B1 SrSe | DFT (PBE) | cell volume per atom: 31 A^3/atom [measured: volume 30.23 Å³/atom (diffraction)]
B2 AlCo (Pm-3m, cubic), at 12 GPa | r2SCAN meta-GGA | cell volume per atom: 11 A^3/atom